| formula | space group | system | theory | result | expt. |
|---|---|---|---|---|---|
| C13H10P4O5 | C2 | - | PBEsol+D3(BJ) | calculated band gap 1.96 eV | - |
| monoclinic BiHfSr2O6 | No. 14 | - | mBEEF | electronic density of states near the Fermi level (within about 0.4 eV) 0.211 states/eV per atom | - |
| rhombohedral Cd3HgS3Te | No. 160 | - | SOGGA | average volume per atom 26.8 Å^3/atom | - |
| rhombohedral TiHf3O8 | No. 166 | - | MACE-MPA-0+D3(BJ) (machine-learned potential) | average volume per atom 10.3 Å^3/atom | - |
| tetragonal GeCl4 | No. 121 | at 6 gigapascals | r2SCAN+D3(BJ) | average volume per atom 21.6 Å^3/atom | GeCl4 (P21/c) at ambient pressure: volume = 29.76 Å³/atom (193 K, diffraction) |
| cubic Sn4PtIr3Mn4 | No. 215 | ↑↑ spin arrangement | HSE06 | largest atomic spin magnetic moment 4.168 μB | - |
| monoclinic Ba2Si3O8 | No. 4 | +0.75% biaxial strain parallel to (001) | HSEsol+SOC | electron band mass 0.46 m0 | - |
| CdGePBi | I212121 | - | PBEsol | average volume per atom 27.4 Å^3/atom | - |
| NiPd2CuSn2 | Immm | - | PET-OMat-S (machine-learned potential) | E_f -0.27 eV atom⁻¹ | - |
| tetragonal Zn2MgTe3 | No. 119 | - | SevenNet-l3i5 (machine-learned potential) | average volume per atom 31.2 Å^3/atom | - |
| tetragonal Pd3Fe | No. 139 | - | HSE06 | calculated band gap 0.00 eV | Pd3Fe (Pm-3m): band gap = 0 eV (a metal, no gap) |
| orthorhombic Li3PO4 | No. 62 | +3% (010) biaxial strain, out-of-plane dimension fixed | HSE06 | calculated band gap 7.48 eV | unstrained Li3PO4 (γ, Pnma): band gap = 8.0 eV (single crystal) |